Sn₂TeSe (space group P4/mmm, #123); GGA-PBEsol; volume 28.7 A^3/atom
2H-Si; GFN1-xTB (tight binding); volume 22.0 A^3/atom; vs measured: Si (Fd-3m): volume = 20.02 Å³/atom (298 K, diffraction)
Ge₃Si (space group P4̄m2, #115), +3% uniaxial strain along [001]; GGA-PBEsol; volume 22.3 A^3/atom
B2 AuZn (space group Pm3̄m, #221); PET-OMAD-S (machine-learned potential); volume 15.3 A^3/atom; vs measured: volume = 16.23 Å³/atom (diffraction)